First-principles data

Calculations on NaIrTe2 (space group R-3m, no. 166) with r²SCAN yield an E_form of -0.57 eV atom⁻¹.
With derived from G0W0@HSE06, we obtain for Ba5H2Se3F10 (space group P1) a G0W0 correction to the HSE06 band gap of 1.18 eV.
Calculations on NaHg2TiF6 (space group C2, no. 5) with r2SCAN+U yield a cell volume per atom of 17.9 A^3/atom.
With GGA-PBE, we obtain for CsCuZrSe3 (space group Cmcm, no. 63) a cell volume per atom of 27.5 A^3/atom. In experiments on CsCuZrSe3 (Cmcm), the volume is 26.32 Å³/atom (153 K, diffraction).
With HSE, we obtain for BaCaN2H2 (space group I4/mcm, no. 140) a cell volume per atom of 13.6 A^3/atom.
With GGA-PBE, we obtain for Pt5Ga2 (space group C2/m, no. 12) a cell volume per atom of 15.4 A^3/atom.
Calculations on CsPbBr3 (space group Cmcm) with HSEsol yield a calculated smallest direct gap of 4.37 eV, a D_calc of 5.03 g/cm^3 and a decomposition energy ΔE_d (compound minus competing phases) of 77 meV/atom. When CsPbBr3 (orthorhombic, Pnma) is measured, the density is 4.87 g/cm³ (300 K).
Calculations on Na2Cu2IrO6 (space group C2/m, no. 12) with r²SCAN yield a total magnetic moment per atom of 0.00 μB/atom.